Experimentally, CdTe (F-43m) has a band gap of 1.44 eV.
Q: What does r2SCAN give for sphalerite-type cadmium telluride?
A: The computed band gap is 1.15 eV.

Task: estimate the r2SCAN+rVV10 result for Pt3NiGeSi3 (space group Pm) (uniaxial strain ∥ [001]: +1%).
Answer: density of states within about 0.2 eV of the Fermi level 0.281 states/eV per atom

Experimentally, GaSe (P-6m2) has a volume of 24.14 Å³/atom (diffraction).
Q: What does PBE+D3(BJ) give for 2H epsilon-gallium selenide?
A: The volume is 24.4 Å³/atom.

Q: What does SevenNet-l3i5 (machine-learned potential) give for SbMnO3 (space group P63/mmc)?
A: The lowest optical phonon at the zone centre (negative if imaginary) is -122.2 cm⁻¹.

Task: estimate the SevenNet-l3i5+D3(BJ) (machine-learned potential) result for InY2AlN4 (space group P-4m2) (uniaxial strain ∥ [100]: +1%).
Answer: energy relative to the unstrained cell 0.347 meV/atom and uniaxial stress, positive in tension 0.739 GPa

Q: What does PBEsol give for CdPbSeTe (space group P3m1)?
A: The formation energy is -0.31 eV/atom.

Q: What does MEAM (force field) give for D03-ordered triiron aluminide (at 10 GPa)?
A: The lowest optical phonon at the zone centre (negative if imaginary) is 255.0 cm⁻¹.

Q: What does PBEsol give for MoIrSi (space group F-43m)?
A: The density of states within about 0.2 eV of the Fermi level is 0.742 states/eV per atom and the mean Fermi velocity is 3.765 10⁵ m/s.

Q: What does PBEsol give for a freestanding sheet of Ga2TeSe (uniaxial Δa/a_0 = +2%, with a the shortest lattice vector) (remark: without LO-TO splitting)?
A: The highest zone-center phonon is 294 cm-1.

Q: What does PBE+D3(BJ) give for Al8Te2Se5S (space group Pm) (uniaxial strain ∥ [100]: +4.5%)?
A: The longest distance from Se to its first shell of neighbours is 2.544 Å and the mean transverse strain is -1.029 %.

Q: What does PBEsol give for Mg3AlGaO6 (space group R3m)?
A: The computed smallest direct gap is 3.036 eV.

Task: estimate the Stillinger-Weber (force field) result for Cd2HgZn3Te6 (space group P3m1) (P3m1 atomic arrangement with 40% mixed pairs).
Answer: energy relative to the P3m1 order with 20% unlike pairs 0.009 meV/atom

Task: estimate the PBE result for Hf3V2N5 (space group Immm).
Answer: density of states within about 0.2 eV of the Fermi level 0.602 states/eV per atom

Task: estimate the MACE-MPA-0 (machine-learned potential) result for calcite-type manganese carbonate ((10-10) in-plane biaxial strain of +2%).
Answer: energy relative to the unstrained cell 3.947 meV/atom and mean in-plane stress, positive in tension 2.826 GPa

Q: What does rev-vdW-DF2 give for MnMoAs2Cl2 (space group Cm) ((001) in-plane biaxial strain of +0.8%)?
A: The longest distance from As to its first shell of neighbours is 2.576 Å and the strain normal to the (001) plane is -1.714 %.

Q: What does PBE give for CdZn3Te4 (space group Amm2) (uniaxial strain ∥ [001]: +0.8%)?
A: The energy relative to the unstrained cell is 0.194 meV/atom and the uniaxial stress, positive in tension is 0.284 GPa.